Formula, Space group, Case, Theory, Remark, Cell volume per atom [A^3/atom], measured
Ni₅Cu, P4/mmm, -, SevenNet-l3i5 (machine-learned potential), -, 10.9, -
Ag2CuInS4, I-42m, -, GGA-PBEsol, -, 21.3, -
Rh₄Fe, R3̄m, -, GGA-PBEsol, -, 13.1, -
1T-TaTe₂, P3̄m1, -, HSE06+D3(BJ), -, 24.4, TaTe2 (C2/m): volume 26.32 Å³/atom (diffraction)
PbAg₂GeO₄, I222, pressure: 12 GPa, SCAN, -, 13.3, -
Sr₃Sc₄O₉, R3, -, GGA-PBEsol, -, 13.6, -
Fe₄IrPdGe₂, P4̄m2, -, SevenNet-l3i5 (machine-learned potential), doubtful: it relaxed to a cell whose proportions differ from the given one's by over 8%, 13.1, -
NiAs-type IrSn, -, -, SG4, -, 19.1, volume 19.05 Å³/atom (diffraction)
GeSi₂, Cmcm, -, PET-OMat-S (machine-learned potential), -, 17.6, -
beta-acetonitrile (C₂H₃N), -, under uniaxial strain of +1.5% in the [010] direction, CHGNet 0.3.0+D3(BJ) (machine-learned potential), -, 9.9, "unstrained C2H3N (Cmc21): volume 10.74 Å³/atom (206 K, diffraction)"
LaNiRuGe₂, I4̄m2, -, PBEsol+U, -, 17.7, -
ZrNi₂Al₅, I4/mmm, -, GGA-PBEsol, -, 14.4, -
C₃H₈ClNO₄, P2₁/c, -, rVV10, -, 9.0, "volume 9.71 Å³/atom (293 K, diffraction)"
BeCd₅S₄Te₂, P3m1, -, GGA-PBEsol, -, 25.8, -
WMoRuCu, Pmm2, at 2.5 GPa, GGA-PBEsol, -, 13.9, -
Sb₂O₃, P6₃mc, pressure: 12 GPa, MS-B86bl, -, 12.7, Sb2O3 (Fd-3m) at ambient pressure: volume 17.34 Å³/atom (diffraction)
Si₂H₂Cl₄, P2₁/c, pressure: 4 GPa, SevenNet-0+D3(BJ) (machine-learned potential), -, 17.8, -
Ru₂Ni, Pnma, -, r²SCAN, -, 12.6, -
BaZrP2, R-3m, -, PET-MAD-S 1.6 (machine-learned potential), -, 25.0, -
In2GaBAs4, I-42m, -, MS1, -, 22.9, -
AgCu₂BiF₈, I4̄, -, GGA-PBEsol, -, 13.3, -
Y₃GeC, Pm3̄m, -, TM, -, 21.9, -
HfPdSb, P-62m, -0.5% biaxial strain in the (0001) plane, rMS-RPBEl, -, 19.2, -
Hf6Co4Cu5Au, Amm2, -1.6% uniaxial strain along [001], CHGNet 0.3.0 (machine-learned potential), -, 15.8, -
La₃RuSn, Pm3̄m, pressure: 4 GPa, HSE, -, 30.1, -
ZrSeTe, Immm, pressure: 4.5 GPa, HSE06+D3(BJ), -, 24.0, -
triple perovskite Ba₃NiNb₂O₉, -, -, r²SCAN, -, 13.5, -
CaLaPt₂Si₄, Amm2, -, r2SCAN+rVV10, -, 19.0, -
Ru2In3Pb, Pmma, -, MACE-MPA-0 (machine-learned potential), -, 22.4, -
TiVAl, I4mm, -, r²SCAN, doubtful, 15.7, -
AgSe, I4/m, -, LDA, -, 22.3, -
Ta₃Mn₂Ag, P4/mmm, -, HSE, -, 15.4, -